Calculations on L10 MnGa (under 6 GPa pressure) with DFT (LDA) yield a net magnetization of 1.19 μ_B/atom.
Calculations on CsLi3S2 in P-3m1 with DFT-r2SCAN yield a calculated electronic band gap of 3.08 eV.
With DFT (LDA), we obtain for ordered Cd0.125Hg0.25Zn0.625Se in Pm a ρ of 6.402 g/cm3, an average nearest-neighbor distance of 2.452 Å, an a-axis length of 7.075 Å, a b-axis lattice constant of 4.049 Å, a c-axis lattice parameter of 13.33 Å and a ∠(a, c) of the conventional cell of 90.05 deg.
Calculations on CaSnBi2 in P4/mmm with DFT-r2SCAN (remark: doubtful) yield a mean Fermi velocity ⟨vF⟩ of 8.510 10⁵ m/s.
With DFT-PBEsol, we obtain for ordered BaZr0.5Ti0.5O3 in Amm2 an effective mass of electrons of 0.67 m_e.
With PBE+U, we obtain for Sr2RuFeO6 in I4/mmm a net magnetization of 0.00 μ_B/atom.
Calculations on Sr3Co2O5Cl2 in I4/mmm (-1.5% uniaxial strain along [110]) with DFT-r2SCAN yield an average DOS within approximately ±0.4 eV of the Fermi level of 0.418 states/eV per atom and a spin polarization ratio near the Fermi energy of -58.23 %.
With WC, we obtain for an atomically thin sheet of Bi2S3 (biaxially strained in plane by -2%) an effective mass of electrons of 0.15 m_e.
Calculations on Cs2InScBrCl5 in I4mm with PET-OMat-S (machine-learned potential) yield an average volume per atom of 35.6 Å³ per atom.
Calculations on ZnTe in F-43m (uniaxial strain ε = -4.5% along [110]) with DFT-PBEsol (remark: without LO-TO splitting) yield a top zone-centre optical mode of 190 cm⁻¹. Experiment gives unstrained ZnTe (zinc blende, F-43m) a highest zone-centre phonon of 177 cm⁻¹ (single crystal, 300 K, off-resonance Raman).
With DFT (LDA), we obtain for Ti2WMoS8 in P3m1 an average DOS within approximately ±0.4 eV of the Fermi level of 0.224 states/eV per atom.
Calculations on LiFePO4 in I-4 with PET-OMat-S (machine-learned potential) yield an average volume per atom of 12.6 Å³ per atom. As measured, LiFePO4 (Pnma) has a volume of 10.39 Å³/atom (293 K, diffraction).